{"formula": "orthorhombic Rb₃TaSe₂Po₂", "sg": "Fmm2", "xc": "r2SCAN+D3(BJ)-ATM", "hole mass (harmonic mean over directions) [m_e]": 0.834}
{"formula": "Na2Ga2SeTe3", "sg": "C2", "xc": "r2SCAN meta-GGA", "volume [Å³ per atom]": 31.8}
{"formula": "trigonal GaSiSb", "sg": "P-3m1", "xc": "HSE06 hybrid DFT", "lowest optical phonon at the zone centre (negative if imaginary) [cm⁻¹]": 45.24}
{"formula": "TaIrCoAl", "sg": "R3m", "xc": "DFT (PBEsol)", "formation energy [eV per atom]": -0.58}
{"formula": "rhombohedral Al₂PAs", "sg": "R-3m", "case": "+2.4% (0001) biaxial strain, out-of-plane dimension fixed", "xc": "PET-OMat-S (machine-learned potential)", "lowest optical phonon at the zone centre (negative if imaginary) [cm⁻¹]": 46.39}
{"formula": "orthorhombic Gd₃Pd₂Rh₄In₃", "sg": "Imm2", "xc": "PET-OMat-S (machine-learned potential)", "formation energy [eV per atom]": -0.70}
{"formula": "rhombohedral Sr₂LaTaO₆", "sg": "R-3", "xc": "SevenNet-l3i5+D3(BJ) (machine-learned potential)", "volume [Å³ per atom]": 15.3}
{"formula": "pyrochlore Sc₂Si₂O₇", "case": "-2% (111) biaxial strain", "xc": "MACE-MPA-0 (machine-learned potential)", "volume [Å³ per atom]": 9.2, "experiment": "unstrained Sc2Si2O7 (C2/m): volume = 11.47 Å³/atom (diffraction)"}
{"formula": "tetragonal VPd₂Ag", "sg": "P4/mmm", "xc": "DFT-LDA", "elastic constant C13 [GPa]": 158.0, "elastic constant C33 [GPa]": 267.4, "elastic constant C44 [GPa]": 88.48, "Poisson's ratio (Hill average)": 0.338, "longitudinal speed of sound in a polycrystal [km/s]": 5.190, "transverse speed of sound in a polycrystal [km/s]": 2.568}
{"formula": "cubic ZrCo₄Sn", "sg": "F-43m", "xc": "DFT (PBEsol)", "lowest optical phonon at the zone centre (negative if imaginary) [cm⁻¹]": 95.14}
{"formula": "tetragonal Ag₂CuRu", "sg": "I-4m2", "xc": "r2SCAN meta-GGA", "density of states within about 0.2 eV of the Fermi level [states/eV per atom]": 0.662, "mean Fermi velocity [10⁵ m/s]": 3.455, "spin polarisation near the Fermi level [%]": -59.90, "largest spin moment on one atom [μB]": 1.829, "Drude plasma energy (mean over directions) [eV]": 5.210, "Drude plasma energy (in the basal plane) [eV]": 5.085}
{"formula": "PtPd3", "sg": "Pmm2", "xc": "HSE12s", "remark": "doubtful", "volume [Å³ per atom]": 15.0}
{"formula": "orthorhombic ScPd₂", "sg": "Fddd", "xc": "r2SCAN meta-GGA", "lattice constant a [Å]": 5.064, "lattice constant b [Å]": 8.388, "lattice constant c [Å]": 9.354, "density [g/cm³]": 8.620, "mean distance to the nearest neighbour [Å]": 2.749}
{"formula": "Ba4SeS5", "sg": "Cm", "xc": "r2SCAN meta-GGA", "calculated band gap [eV]": 2.15}
{"formula": "cubic AlNbO₄", "sg": "F-43m", "xc": "B3PW91", "calculated band gap [eV]": 6.87}
{"formula": "hexagonal BaMgOPo", "sg": "P6₃mc", "xc": "HSE06 hybrid DFT", "calculated smallest direct gap [eV]": 2.582}
{"formula": "Al5C3N", "sg": "P63mc", "case": "-0.5% uniaxial strain along [11-20]", "xc": "PET-OMAD-S (machine-learned potential)", "volume [Å³ per atom]": 11.3, "experiment": "unstrained Al5C3N (P63mc): volume = 11.22 Å³/atom (diffraction)"}
{"formula": "rhombohedral MgY₂HfO₆", "sg": "R-3", "xc": "DFT-LDA", "calculated band gap [eV]": 4.44}
{"formula": "orthorhombic La₂FeMo₃C₄", "sg": "C222", "xc": "r2SCAN meta-GGA", "density [g/cm³]": 7.546, "mean distance to the nearest neighbour [Å]": 2.234, "lattice constant a [Å]": 5.113, "lattice constant b [Å]": 11.26, "lattice constant c [Å]": 5.119, "mean distance from Fe to its 4 nearest neighbours [Å]": 1.985}
{"formula": "tetragonal CdZnSSe", "sg": "P-4m2", "xc": "r2SCAN meta-GGA", "remark": "without LO-TO splitting", "highest zone-center phonon frequency [cm⁻¹]": 300}
{"formula": "cubic V₃Cr", "sg": "Fm-3m", "xc": "r2SCAN-L", "volume [Å³ per atom]": 12.8}
{"formula": "trigonal SrCa₂As₂", "sg": "P-3m1", "case": "-2.4% (0001) biaxial strain", "xc": "r2SCAN meta-GGA", "lattice constant a [Å]": 4.695, "lattice constant c [Å]": 7.826, "density [g/cm³]": 3.530, "mean distance to the nearest neighbour [Å]": 2.946, "shortest distance from Ca to its first shell of neighbours [Å]": 2.854, "longest distance from Ca to its first shell of neighbours [Å]": 3.124}
{"formula": "hexagonal SiP", "sg": "P6₃/mmc", "xc": "RPA@r2SCAN", "energy relative to the R-3m structure [meV/atom]": 321.7}
{"formula": "AlGa4N3O3", "sg": "Pmm2", "xc": "r2SCAN meta-GGA", "static dielectric constant": 8.7}